Computed values

compound  symmetry  system  functional  remark  result  measured
tetragonal InTe  -  at 4 GPa  DFT-PBE  -  change in cell volume -13.19 %  -
GaIn₂Sb₂As  P3m1  -  rSCAN  -  V/N 30.8 Å3/atom  -
GeSc₂Te₄  -  freestanding sheet  DFT-PBE  -  mean nearest-neighbour distance 2.904 Å; geometric thickness (center to center of the outermost atoms) 10.38 Å; cell length a 4.176 Å; Sc-site bond length averaged over the 6 nearest neighbours 2.964 Å  -
hexagonal Gd₂O₃  P3̄m1  -1% biaxial strain in the (0001) plane  WC+U  -  largest local spin magnetic moment μ_spin 6.993 Bohr magnetons  -
WMoSe₄ (tungsten molybdenum selenide)  -  freestanding sheet, +2.25% uniaxial strain along a shortest lattice vector  revPBE  -  CBM effective mass 0.43 m0  -
ScAlO₃ (scandium aluminum oxide)  Imma  -  DFT (LDA)  -  theoretical band-gap energy 3.43 eV  -
buetschliite (CaK₂C₂O₆)  -  -1% biaxial strain in the (0001) plane  DFT-PBE  -  V/N 14.3 Å3/atom  unstrained CaK2C2O6 (R-3m): volume = 13.76 Å³/atom (diffraction)
AgCu2In  F-43m  at 4 GPa  DFT-PBEsol  -  theoretical band-gap energy 0.00 eV  -
NaLiSe (sodium lithium selenide)  F4̄3m  -0.75% biaxial strain in the (001) plane  DFT-PBE  -  ε(0) 8.5  -
In₆Se₅S  -  freestanding sheet, +2% uniaxial strain along a shortest lattice vector, other dimensions held  DFT-PBEsol  doubtful  conduction band minimum below the vacuum level 4.53 eV  -
Zn₂NCl  P3m1  -  PET-OMat-S (machine-learned potential)  -  elastic stiffness constant C44 3.81 GPa; Poisson's ratio (Voigt–Reuss–Hill average) 0.332  -
WS₂ (tungsten sulfide)  -  freestanding sheet  revPBE  -  conduction band minimum below the vacuum level 3.88 eV  -
AlB₂P₂Sb  P3m1  at 5 GPa  PET-OMat-S+D3(BJ) (machine-learned potential)  -  lowest Γ-point phonon frequency excluding acoustic modes (imaginary reported as negative) 88.93 cm-1  -
Ba₂ZrTiO₆ (barium zirconium titanium oxide)  P4/mmm  +2% biaxial strain in the (001) plane, other dimensions held  MACE-MPA-0+D3(BJ) (machine-learned potential)  -  E_strained − E_unstrained 12.82 meV atom⁻¹; mean biaxial stress (tension positive) 6.954 GPa  -
Sn4C3Ge  Amm2  -  PBE+D3(BJ)  -  V/N 19.4 Å3/atom  -
hexagonal Y₂O₃  P3̄m1  -  DFT-PBE  -  polycrystalline transverse sound velocity 2.791 km s⁻¹; elastic Debye temperature θD 390.5 K  Y2O3 (Ia-3): transverse speed of sound = 3.712 km/s (polycrystal, 99.7% dense, ultrasonic); Y2O3 (bixbyite, Ia-3): Debye temperature = 460 K
Cd2MnZnTe4  Cm  +3% uniaxial strain along [100]  DFT-PBE  -  total magnetic moment per atom 0.62 Bohr magnetons per atom  -
Sr₃GeSe  P3m1  -  MACE-MPA-0 (machine-learned potential)  -  lowest Γ-point phonon frequency excluding acoustic modes (imaginary reported as negative) 34.54 cm-1  -
RuV2NbO8  Cm  -  PET-OMat-S (machine-learned potential)  -  Hill shear modulus 53.34 GPa; VRH Young's modulus 143.4 GPa  -
HfWO₄ (hafnium tungsten oxide)  P2₁/c  +1% uniaxial strain along [010]  MACE-MPA-0 (machine-learned potential)  -  E_strained − E_unstrained 0.300 meV atom⁻¹; applied uniaxial stress (σ > 0 for tension) 0.742 GPa  -
Ca3GeS  Imma  -4.5% uniaxial strain along [010]  DFT (LDA)  -  E_strained − E_unstrained 10.10 meV atom⁻¹; applied uniaxial stress (σ > 0 for tension) -2.785 GPa  -
TaPtSe4  P2/m  -  DFT-PBEsol  -  theoretical band-gap energy 0.00 eV  -
CuCa₂O₂Cl₂  I4/mmm  -  DFT-r2SCAN  -  density of states within about 0.2 eV of the Fermi energy 0.119 states/eV per atom  -
cubic TaAgO₃  -  -  AM05  -  harmonic mean of the directional hole effective masses 1.570 m0  -